{"formula": "InSrO3", "sg": "Pm-3m, #221", "xc": "TPSS", "V/N [Å3/atom]": 14.6}
{"formula": "SnGe6Si", "sg": "P3m1, #156", "xc": "PET-MAD-S 1.6 (machine-learned potential)", "V/N [Å3/atom]": 24.1}
{"formula": "Al4N2PSb", "sg": "Pm, #6", "case": "under uniaxial strain of +0.5% in the [001] direction", "xc": "DFT (LDA)", "V/N [Å3/atom]": 15.8}
{"formula": "Au3Sr2Ge", "sg": "R-3m, #166", "case": "ε_biax = -1.5% in the (0001) plane", "xc": "DFT-HSE06", "V/N [Å3/atom]": 22.8}
{"formula": "ScRh2Ag", "sg": "P4/mmm", "xc": "DFT (LDA)", "V/N [Å3/atom]": 14.9}
{"formula": "AgRuMo4W2", "sg": "Pmmm, #47", "xc": "DFT-r2SCAN", "V/N [Å3/atom]": 15.6}
{"formula": "h-MgO", "case": "ε_biax = +0.75% in the (11-20) plane", "xc": "TPSSh", "V/N [Å3/atom]": 11.2, "measured": "unstrained MgO (Fm-3m): volume = 9.33 Å³/atom (298 K, diffraction)"}
{"formula": "FeB-type MnB", "sg": "Pnma", "case": "+1% biaxial strain in the (100) plane", "xc": "PET-OMat-S (machine-learned potential)", "V/N [Å3/atom]": 8.5, "measured": "unstrained MnB (Pnma): volume = 8.58 Å³/atom (diffraction)"}
{"formula": "InNb3", "sg": "P4/mmm, #123", "xc": "MACE-MPA-0 (machine-learned potential)", "V/N [Å3/atom]": 19.1, "measured": "InNb3 (Pm-3n): volume = 18.64 Å³/atom (diffraction)"}
{"formula": "layered perovskite TiSr2O4", "xc": "LDA+U", "V/N [Å3/atom]": 13.0, "measured": "volume = 13.58 Å³/atom (diffraction)"}
{"formula": "Zr2Ti2PbSn", "sg": "I4mm", "xc": "MACE-MPA-0 (machine-learned potential)", "V/N [Å3/atom]": 21.5}
{"formula": "GaAg4Y", "sg": "F-43m, #216", "xc": "DFT-PBEsol", "V/N [Å3/atom]": 18.9}
{"formula": "Ru7Ir", "sg": "P-6m2", "xc": "r2SCAN+SOC", "V/N [Å3/atom]": 13.6}
{"formula": "ZrPbK2Te4", "sg": "P2/m, #10", "xc": "DFT-PBEsol", "V/N [Å3/atom]": 34.2}
{"formula": "GaAlAg2O4", "sg": "P-3m1, #164", "case": "(1+1) SL", "xc": "DFT-r2SCAN", "V/N [Å3/atom]": 11.5}
{"formula": "TaLaBa2Se6", "sg": "R-3, #148", "xc": "MACE-MPA-0+D3(BJ) (machine-learned potential)", "V/N [Å3/atom]": 30.0}
{"formula": "TiSn2S3Se3", "sg": "R3", "xc": "HSE06+D3(BJ)", "V/N [Å3/atom]": 22.3}
{"formula": "GeSi3", "sg": "P2/m, #10", "case": "ε_biax = -1.5% in the (010) plane", "xc": "DFT (LDA)", "V/N [Å3/atom]": 19.9}
{"formula": "Al2InN3", "sg": "I-4m2, #119", "case": "ε_biax = -0.5% in the (001) plane", "xc": "DFT-PBEsol", "V/N [Å3/atom]": 11.9}
{"formula": "Ga4InAgTe2S2Se4", "sg": "P2, #3", "xc": "optB88-vdW", "V/N [Å3/atom]": 26.7}
{"formula": "Ga2S3", "sg": "Imm2, #44", "case": "ε_biax = +1% in the (001) plane", "xc": "SCAN+rVV10", "V/N [Å3/atom]": 21.5, "measured": "unstrained Ga2S3 (Cc): volume = 21.34 Å³/atom (294 K, diffraction)"}
{"formula": "cubic SiP2", "xc": "PET-OMat-S (machine-learned potential)", "V/N [Å3/atom]": 15.7, "measured": "volume = 15.36 Å³/atom (diffraction)"}
{"formula": "Zn4CdSTe4", "sg": "I-4, #82", "xc": "MACE-MPA-0 (machine-learned potential)", "V/N [Å3/atom]": 28.9}
{"formula": "HgZnZr2Sc8", "sg": "I4/mmm, #139", "xc": "DFT-PBEsol", "V/N [Å3/atom]": 22.0}
{"formula": "Sc2ZrTiIn2", "sg": "P-3m1", "xc": "DFT-HSE06", "V/N [Å3/atom]": 21.8}
{"formula": "AlRuMg", "sg": "Pmmm, #47", "xc": "DFT-r2SCAN", "V/N [Å3/atom]": 18.2}
{"formula": "ZnTe", "xc": "AFQMC", "V/N [Å3/atom]": 28.2, "measured": "volume = 28.08 Å³/atom (diffraction)"}
{"formula": "KCs3H4", "sg": "Pm-3m, #221", "xc": "rev-vdW-DF2", "V/N [Å3/atom]": 29.7}
{"formula": "Mg7Se2Te5", "sg": "R3m, #160", "xc": "PET-OMAD-S (machine-learned potential)", "V/N [Å3/atom]": 31.2}
{"formula": "Mg3Cd2STe4", "sg": "R3m, #160", "xc": "DFT-PBEsol", "V/N [Å3/atom]": 31.6}
{"formula": "CuPdSbO", "sg": "P4/nmm, #129", "xc": "MS-PBEl", "V/N [Å3/atom]": 18.3}
{"formula": "A15 AuZr3", "sg": "Pm-3n, #223", "xc": "EAM (force field)", "V/N [Å3/atom]": 23.0, "measured": "volume = 20.64 Å³/atom (diffraction)"}